Computed values

- WMoO<sub>4</sub> [#113]: MACE-MPA-0 (machine-learned potential) (remark: doubtful: it relaxed to a cell whose proportions differ from the given one's by over 8%) minimum optical phonon frequency ω<sub>min</sub> at the Γ point (imaginary modes negative) 126.8 cm-1
- WSSe, two-dimensional structure, +0.5% biaxial strain in its plane: Stillinger-Weber (force field) E<sub>strained</sub> − E<sub>unstrained</sub> 0.710 meV per atom, average in-plane stress σ<sub>2D</sub> (+ tensile, − compressive) 0.755 N/m
- CdNi<sub>7</sub>O<sub>8</sub> [#38]: PBE+U formation enthalpy -1.1 eV atom⁻¹
- osbornite (titanium(III) nitride), -0.75% uniaxial strain along [111]: GFN1-xTB (tight binding) (remark: without LO-TO splitting) highest optical phonon frequency at Γ 286 cm-1
- V<sub>4</sub>Hf<sub>2</sub>C<sub>5</sub> [#166], on the lattice of Al4Hf2C5: PBEsol computed bandgap 0.0 eV
- Sc<sub>2</sub>YGa<sub>2</sub>N<sub>5</sub> [#160]: LDA formation enthalpy -1.7 eV atom⁻¹
- In<sub>3</sub>Se<sub>2</sub>S [#8], -1.5% biaxial strain in the (001) plane: PBE+D3(BJ) distance from indium to the furthest atom in its first coordination sphere 2.791 Å, relative change in the (001) interplanar spacing 1.132 %
- SnSi7 [P3m1]: LDA electronic DOS in a window of about ±0.2 eV centered on the Fermi energy 0.094 states/eV per atom
- Si<sub>3</sub>Sn [#8]: PBEsol density ρ 4.323 g/cm^3, average distance from each atom to its closest neighbor 2.464 Å, unit-cell edge length a 7.807 Å, b 5.190 Å, unit-cell parameter c 3.880 Å, angle between the a and c axes of the conventional cell 97.42 deg
- PtNiSi<sub>2</sub> [#26], +1.2% uniaxial strain along [010]: PBEsol volume per atom 13 Å^3/atom
- 2H-WSe2 [P63/mmc]: GFN1-xTB (tight binding) volume per atom 19 Å^3/atom [measured: volume = 20.26 Å³/atom (diffraction)]
- LiCdP [F-43m], on the lattice of LiZnP: PBEsol m<sub>e</sub>* 0.33 m_0